Calculations on chalcopyrite zinc tin antimonide (+0.75% (110) biaxial strain) with HSE06 yield a calculated E_gap of 0.38 eV. When unstrained ZnSnSb2 (I-42d) is measured, the band gap is 0.4 eV.

Calculations on Mg4SiGe3N8 (P1, #1) with HSE06 yield a calculated E_gap of 4.59 eV.

Calculations on IrNiSi4 (P4/mmm, #123) with PBEsol yield a lowest optical phonon frequency at Γ (imaginary shown as negative) of 130.1 cm^-1.

With HSE06, we obtain for CrIn2SbO8 (Cmmm, #65) a calculated E_gap of 1.58 eV.

With PBEsol, we obtain for NbMo2AlC2 (P6_3/mmc, #194) a second-order elastic constant C33 of 377.7 GPa, a second-order elastic constant C44 of 142.9 GPa, a Poisson's ratio (Voigt–Reuss–Hill average) of 0.248, a longitudinal wave velocity of the polycrystalline aggregate of 7.569 km/s, a transverse acoustic velocity vT in polycrystalline form of 4.379 km/s and a ΘD (elastic) of 624.4 K.

With HSE06, we obtain for InGa3P2Sb2 (P-4m2, #115) a unit cell dimension a of 4.179 angstrom, a unit cell dimension c of 11.82 angstrom, a density ρ of 5.060 g/cm³, a mean distance to the closest neighbouring atom of 2.524 angstrom, a shortest P–neighbor distance in the first coordination shell of 2.445 angstrom and a d_max from P to its first coordination shell of 2.564 angstrom.

With r2SCAN, we obtain for Hf2Ti2CN3 (Pmm2, #25) a unit cell dimension a of 3.124 angstrom, a unit-cell parameter b of 4.444 angstrom, a unit cell dimension c of 6.235 angstrom, a density ρ of 9.719 g/cm³ and a mean distance to the closest neighbouring atom of 2.176 angstrom.

With PBEsol, we obtain for W3Mo (P4/mmm) a bulk modulus of 314 GPa.

With r2SCAN, we obtain for HfCoNiSi3 (R3m, #160) (-1% (0001) biaxial strain) a mean atomic volume of 14.3 Å3/atom.

With MACE-MPA-0 (machine-learned potential), we obtain for V3N (P6_322, #182) a lowest optical phonon frequency at Γ (imaginary shown as negative) of 87.29 cm^-1.

Calculations on Al4AsSb3 (P3m1) with r2SCAN (remark: without LO-TO splitting) yield a highest-frequency Γ mode without LO–TO splitting of 357 cm^-1.

With r2SCAN, we obtain for 1T-titanium diselenide ([1-100], [0001] shear strain component = +4.5%) a calculated E_gap of 0.00 eV. In the lab, unstrained TiSe2 (1T, normal state (1x1x1), P-3m1) shows a band gap of 0.08 eV (300 K, ARPES).

Calculations on TaIrCoAl (R3m, #160) with r2SCAN yield an electron effective mass m* of 0.30 m_0.

With PET-MAD-S 1.6 (machine-learned potential), we obtain for NaK2I3 (I4/mmm, #139) a second-order elastic constant C44 of 5.35 GPa, a Poisson's ratio (Voigt–Reuss–Hill average) of 0.254, a longitudinal wave velocity of the polycrystalline aggregate of 2.724 km/s, a transverse acoustic velocity vT in polycrystalline form of 1.563 km/s and a ΘD (elastic) of 150.4 K.

With r2SCAN, we obtain for W2MoGeC4 (P3m1, #156) (+1% (11-20) biaxial strain) a mean atomic volume of 12.7 Å3/atom.

Calculations on FeIn (Pm-3m) with SCAN yield a magnetic moment per atom of 1.24 μ_B/atom.

With HSE06, we obtain for α-BaZrP2O8 (C2/m, #12) a calculated smallest direct gap of 6.229 eV.

Calculations on Ga3SeS2 (P-1) with r2SCAN+rVV10 (remark: doubtful: it includes the strain energy of another functional's geometry) yield an E_mix (ref. GaS and GaSe, both R-3m) of 2.880 meV atom⁻¹.

With optB88-vdW, we obtain for CaZn2Ga3 (P6/mmm) an electronic DOS in a window of about ±0.2 eV centered on the Fermi energy of 0.372 states/eV per atom.

Calculations on RbK2H2F (I4/mmm, #139) with LAK yield a mean atomic volume of 21.9 Å3/atom.

Calculations on AgCuGa2O4 (P-6m2, #187) with r2SCAN yield a lowest optical phonon frequency at Γ (imaginary shown as negative) of 44.06 cm^-1.

Calculations on Sc4HfTiIn6 (I4/mmm) (+1.5% biaxial strain in the (001) plane) with PBEsol (remark: without LO-TO splitting) yield a highest-frequency Γ mode without LO–TO splitting of 244 cm^-1.

With rSCAN, we obtain for ordered Sr0.75Ca0.25O (Pm-3m, #221) a formation energy from the elements of -3.04 eV/atom.

With HSE06, we obtain for CuNi3In4 (Im-3m) a formation energy from the elements of -0.16 eV/atom.